DFT results

compound, space group, case, measured, functional, remark, result
Zr₆CdAg, "Pm3̄, #200", -, -, PBEsol, -, volume 20.9 Å³ per atom
EuCo₂Ge₂, "I4/mmm, #139", -, -, r2SCAN, -, calculated band gap 0.00 eV
ZnCN2, I-4m2, -, -, PBEsol, -, bulk modulus 89 GPa
CaMg₅Se₆, "C2/m, #12", -, -, SevenNet-l3i5+D3(BJ) (machine-learned potential), -, lowest optical phonon at the zone centre (negative if imaginary) 88.70 cm⁻¹
PbHg₃S₄, "I4̄2m, #121", -, -, MACE-MPA-0 (machine-learned potential), without LO-TO splitting, highest zone-center phonon 232 cm⁻¹
monoclinic zinc tungstate, -, -2% uniaxial strain along [010], -, PBEsol, -, lowest optical phonon at the zone centre (negative if imaginary) 89.62 cm⁻¹
CdSiS₃, "R3̄, #148", -, -, MACE-MPA-0 (machine-learned potential), -, volume 19.5 Å³ per atom
Nb₂RuZn, "P4/mmm, #123", -, -, r²SCAN+SOC, -, density of states within about 0.4 eV of the Fermi level 0.727 states/eV per atom
Sr4AsBiO, I4mm, on the lattice of Sr4SbBiO, -, HSE06, -, calculated band gap 1.60 eV
IrNiCu, I4mm, -, -, SevenNet-0 (machine-learned potential), -, elastic constant C44 92.23 GPa; Poisson's ratio (Hill average) 0.376; longitudinal speed of sound in a polycrystal 5.050 km/s; transverse speed of sound in a polycrystal 2.250 km/s; elastic Debye temperature 326.9 K
TiMoN, Imma, -, -, LDA, -, calculated band gap 0.00 eV
Na2YbCl4, I4/mmm, -, -, r2SCAN, -, formation energy -2.15 eV per atom
Ga₂Si₂O₇, "C2/m, #12", on the lattice of Al2Si2O7, -, r2SCAN, -, mean distance to the nearest neighbour 1.656 Å; mean distance from the Ga site to its 6 nearest neighbours 1.968 Å
InAlP₂, "P4̄m2, #115", at 2 GPa, -, GFN1-xTB (tight binding), -, lowest optical phonon at the zone centre (negative if imaginary) 48.81 cm⁻¹
GdSnN, "P4/nmm, #129", -, -, PBEsol, -, density of states within about 0.2 eV of the Fermi level 0.480 states/eV per atom; spin polarisation near the Fermi level 18.81 %; largest spin moment on one atom 6.754 μB
Na₂ScGaS₄, "I4̄, #82", -, -, evGW@r²SCAN, -, calculated smallest direct gap 5.937 eV
cubic zinc telluride, -, -1.2% uniaxial strain along [110], -, r2SCAN, -, "energy relative to the unstrained cell 0.950 meV/atom; uniaxial stress, positive in tension -0.845 GPa"
cadmium orthosilicate (Cd₂SiO₄), "I4/mmm, #139", on the lattice of Sr2SiO4, -, r2SCAN, without LO-TO splitting, highest zone-center phonon 590 cm⁻¹
Ba₅SrB₂P₂O₆, "P6̄m2, #187", -, -, HSE06, doubtful: it includes the strain energy of another functional's geometry, energy of mixing from Sr3BPO3 and Ba3BPO3 in the P63/mmc structure -0.944 meV/atom
Ag₂HgSiSe₄, "I4̄2m, #121", +6.75% shear strain between [110] and [001], -, PET-MAD-S 1.6 (machine-learned potential), -, energy relative to the unstrained cell 6.857 meV/atom; shear stress 1.181 GPa
MgCu₂HfTe₄, "I4̄2m, #121", -, -, r2SCAN, -, lowest optical phonon at the zone centre (negative if imaginary) 45.87 cm⁻¹
CuAgZnSiSTe3, P1, -0.8% biaxial strain in the (001) plane, -, r2SCAN, -, volume 25.6 Å³ per atom
K2PtTe2, Cmc21, -, -, PBEsol, -, shear modulus (Hill average) 8.01 GPa; Young's modulus (Hill average) 21.63 GPa; Poisson's ratio (Hill average) 0.351; longitudinal speed of sound in a polycrystal 2.544 km/s; transverse speed of sound in a polycrystal 1.220 km/s
CsCdSbCl₆, "P312, #149", -, -, r²SCAN+D3(BJ)-ATM, -, formation energy -1.47 eV per atom
Pb₃S₂I₂, "C2/m, #12", -, -, PET-MAD-S 1.6 (machine-learned potential), -, bulk modulus 19 GPa
CuZn₂Ge, "P6₃/mmc, #194", on the lattice of IrZn2Ge, -, HSE06, -, calculated band gap 0.00 eV
Ag2CdGeS2Se2, C2, -, -, PET-MAD-S 1.6 (machine-learned potential), -, elastic Debye temperature 188.0 K
Ti2S2SeTe, P3m1, -, -, r²SCAN+rVV10, -, density of states within about 0.2 eV of the Fermi level 0.367 states/eV per atom
CsKNaAs, "P3̄m1, #164", -, -, PBEsol, -, elastic constant C33 11.60 GPa; elastic constant C44 9.63 GPa; Poisson's ratio (Hill average) 0.231; longitudinal speed of sound in a polycrystal 2.730 km/s; transverse speed of sound in a polycrystal 1.614 km/s; elastic Debye temperature 162.1 K
Mn2GeSe4, I-42m, -, -, LDA, -, calculated band gap 0.70 eV
hafnium oxide (HfO₂), "Pca2₁, #29", -, "HfO2 (monoclinic, P21/c): smallest direct gap = 5.61 eV (powder, 300 K, diffuse reflectance)", HSE06, -, calculated smallest direct gap 6.332 eV
chromium disilicide (CrSi₂), "Fddd, #70", +2% biaxial strain in the (001) plane, -, r2SCAN, -, lowest optical phonon at the zone centre (negative if imaginary) 181.4 cm⁻¹